Computed values

| compound | symmetry | case | functional | average volume per atom [A^3/atom] | experiment |
|---|---|---|---|---|---|
| sodium gold oxide Na3AuO | #221 | +3% biaxial strain in the (001) plane | WC | 19.6 | - |
| titanium gold carbide Ti2AuC | #160 | - | DFT-HSE06 | 13.7 | - |
| Zr3Cu2NiGa3 | P-62m | - | DFT-HSE06 | 16.1 | - |
| lead sulfide PbS | #160 | - | DFT-HSE06 | 32.1 | PbS (Fm-3m): volume = 26.06 Å³/atom (250 K, diffraction) |
| gold fluoride AuF | #139 | - | DFT (LDA) | 14.5 | - |
| MgPb2SnSe4 | C2/m | at 3 GPa | MACE-MPA-0 (machine-learned potential) | 25.8 | - |
| Mg4Cd2TeSe5 | #1 | - | DFT-r2SCAN | 28.2 | - |
| tetragonal Pt2Si | - | +2.4% biaxial strain in the (100) plane | BLYP | 17.0 | unstrained Pt2Si (I4/mmm): volume = 15.49 Å³/atom (diffraction) |